Calculated properties

Compound & Symmetry & Case & experimental value & Theory & Remark & Result \\
\hline
pilsenite (Bi$_{4}$Te$_{3}$) & R$\bar{3}$m, rhombohedral & - & - & r²SCAN & - & min. optical phonon freq. at Γ (imag. as negative) 19.90 cm⁻¹ \\
AlGa$_{2}$InSb$_{4}$ & R3m, rhombohedral & - & - & r²SCAN & - & lattice parameter a 4.419 angstrom; c-axis lattice parameter 43.37 angstrom; calculated density 5.219 g cm⁻³; mean NN distance 2.679 angstrom \\
NaO3 & P21 & - & - & GGA-PBEsol & - & min. optical phonon freq. at Γ (imag. as negative) 71.62 cm⁻¹ \\
Rb2AuBi & Cmcm & - & - & GGA-PBEsol & - & atomic volume 38 A^3/atom \\
ordered TiS$_{1.75}$Te$_{0.25}$ & R3m, rhombohedral & - & - & r²SCAN & - & bulk modulus B 49 GPa \\
ThCr2Si2-type Co$_{2}$LaSi$_{2}$ & - & - & - & GGA-PBEsol & - & N(E) within ~0.2 eV of E$_{F}$ 0.751 states/eV per atom; Drude ħω_p (rms average over x, y and z) 3.990 eV; Drude ħω_p (ab-plane component) 3.232 eV; Drude plasma energy ħω_p along the c axis 5.185 eV; (ρλ)_avg over directions 13.51 10⁻¹⁶ Ω m²; (ρλ)_ab 18.25 10⁻¹⁶ Ω m² \\
body-centered cubic V & - & - & volume = 13.82 Å³/atom (diffraction) & GGA-PBEsol & - & atomic volume 13 A^3/atom \\
Al$_{2}$As$_{4}$In$_{3}$Sb & Imm2, orthorhombic & - & - & GGA-PBEsol & - & polycrystalline shear wave velocity 2.399 km/s; θ$_{D}$ from the mean sound velocity 265.1 K \\
AtBa$_{2}$O$_{6}$Rb & R$\bar{3}$, rhombohedral & - & - & DFT-LDA & - & atomic volume 17 A^3/atom \\
CsI$_{6}$LaLiNa & R3, rhombohedral & - & - & rSCAN & doubtful: it includes the strain energy of another functional's geometry & heat of formation -1.7 eV/atom \\
rhombohedral LaFeO3 & R-3c & at 7.5 GPa & LaFeO3 (orthorhombic perovskite, Pnma) at ambient pressure: saturation moment per atom = 0.0088 μB (single crystal, in a saturating field, weak ferromagnetic moment of canted antiferromagnet, bulk) & mBEEF & - & magnetization M 0.9 μB/atom \\
LaAl2Si2 & P-3m1 & - & - & GGA-PBEsol & without LO-TO splitting & ω$_{max}$(Γ) 371 cm⁻¹ \\
Cl$_{4}$F$_{2}$Na$_{2}$Sn & C2/m, monoclinic & - & - & r²SCAN & - & average electron effective mass 0.65 m_0 \\
Ga$_{3}$N$_{4}$Y & I$\bar{4}$2m, tetragonal & - & - & r²SCAN & - & min. optical phonon freq. at Γ (imag. as negative) 177.4 cm⁻¹; direction-averaged optical dielectric constant 6.062; n$_{∞}$ (orientational average) 2.462; signed birefringence (n$_{ε}$ − n$_{ω}$) -0.005 \\
CSi$_{7}$ & Amm2, orthorhombic & - & - & GGA-PBEsol & doubtful & room-temperature resistivity 58 micro-ohm cm \\
Al$_{6}$AsP$_{5}$ & P$\bar{4}$m2, tetragonal & lattice fixed to that of Ga$_{6}$P$_{5}$As & - & SCAN+rVV10 & - & calculated bandgap 1.7 eV \\
AgBO$_{2}$ & C2/c, monoclinic & - & - & r2SCAN+rVV10 & without LO-TO splitting & ω$_{max}$(Γ) 1242 cm⁻¹ \\
BaMgSe$_{4}$Zr & P4/nbm, tetragonal & (001)-plane biaxial strain: +2.4%, cell clamped out of plane & - & r²SCAN & without LO-TO splitting & ω$_{max}$(Γ) 334 cm⁻¹ \\
312 MAX phase C$_{2}$GeTi$_{3}$ & - & - & resistivity = 28 μΩ cm (MAX phase, 300 K, residual resistivity ratio 5.6) & GGA-PBEsol & - & room-temperature resistivity 15 micro-ohm cm \\
FH$_{4}$K$_{5}$ & R$\bar{3}$m, rhombohedral & - & - & r2SCAN+D3(BJ) & without LO-TO splitting & ω$_{max}$(Γ) 830 cm⁻¹ \\
CCdN$_{2}$ & R$\bar{3}$m, rhombohedral & - & volume = 13.10 Å³/atom (diffraction) & DFT-LDA & - & atomic volume 13 A^3/atom \\
AlCo$_{2}$Si$_{2}$ & P$\bar{3}$m1, trigonal & biaxially strained by +0.75% in the (10$\bar{1}$0) plane & - & DFT-LDA & - & calculated bandgap 0.0 eV \\
Zr2TiAl & Fm-3m & - & - & r²SCAN & doubtful & heat of formation -0.2 eV/atom \\
In$_{4}$NiPd & P4/mmm, tetragonal & - & - & GGA-PBEsol & - & heat of formation -0.3 eV/atom \\